| formula | symmetry | case | experiment | functional | remark | result |
|---|---|---|---|---|---|---|
| ordered Sn0.5Si0.5O2 | P21/c | +1.2% isotropic strain within the (001) plane | - | GLLB-SC | - | hole mass (harmonic mean over directions) 1.839 m_e |
| ordered Ga0.375Al0.625N | Cm | -1% isotropic strain within the (001) plane | - | DFT-PBEsol | - | mean electron mass 0.27 m_e |
| NiCo2Al6 intermetallic | P4/mmm | under 4 GPa | - | DFT-r2SCAN | - | calculated band gap 0.00 eV |
| B1 cadmium sulfide | - | +3% isotropic strain within the (001) plane | CdS (F-43m): highest zone-centre phonon 246 cm⁻¹ (film, 4.1 nm, 100 K, in situ resonant Raman) | DFT-PBEsol | without LO-TO splitting | top optical phonon 192 cm-1 |
| hexagonal potassium antimonide | - | under 1.5 GPa | K3Sb (hexagonal, P63/mmc) at ambient pressure: a = 6.037, c = 10.716 Å, density 2.35 g/cm³ (calculated from crystal structure) | DFT-r2SCAN | - | lattice constant a 5.902 Å; lattice constant c 10.40 Å; density 2.530 g/cm³; mean distance to the nearest neighbour 3.426 Å; shortest distance from Sb to its first shell of neighbours 3.407 Å; longest distance from Sb to its first shell of neighbours 3.818 Å |
| ordered CuS0.5Se0.5 | P3m1 | -3% (100) biaxial strain, out-of-plane dimension fixed | - | PBE+D3(BJ) | - | density of states within about 0.4 eV of the Fermi level 0.333 states/eV per atom |
| yttrium scandium gallium nitride YScGaN3 | P3m1 | -2.4% isotropic strain within the (0001) plane | - | DFT-PBEsol | - | volume 11.2 Å³/atom |
| Cr2Zr2C3Si | P3m1 | - | - | DFT (LDA) | - | volume 11.5 Å³/atom |
| rock-salt vanadium monoxide | - | - | formation enthalpy -431 kJ/mol (NaCl type) | DFT-PBE | not the ground state | energy of formation -1.46 eV/atom |
| hexagonal GST | P-3m1 | uniaxial strain ∥ [1-100]: +1%, transverse dimensions constant | - | rev-vdW-DF2 | - | mean distance to the nearest neighbour 3.005 Å; shortest distance from Te to its first shell of neighbours 2.991 Å; longest distance from Te to its first shell of neighbours 3.203 Å |
| Fe4C | P-43m | - | - | DFT-PBE | - | spin polarisation near the Fermi level -61.83 %; largest spin moment on one atom 2.139 μB |
| ordered TiSi0.5Ge0.5 | P-6m2 | +2% isotropic strain within the (11-20) plane | - | DFT-PBEsol | - | mean Fermi velocity 2.762 10⁵ m/s; energy relative to the unstrained cell 4.733 meV/atom; mean in-plane stress, positive in tension 2.499 GPa |
| B2NP | Cm | +0.75% isotropic strain within the (001) plane | - | DFT-PBE | - | mean electron mass 0.47 m_e |
| LaNiSnH2 | P63/mmc | +3% uniaxial strain along [0001] | - | DFT-PBE | - | mean transverse strain -0.622 % |
| hafnium zirconium vanadium nitride HfZrVN3 | P-3m1 | - | - | DFT-PBE | - | volume 10.9 Å³/atom |
| manganese iron silicide MnFe2Si | Fm-3m | - | - | SevenNet-0 (machine-learned potential) | - | energy of formation -0.39 eV/atom |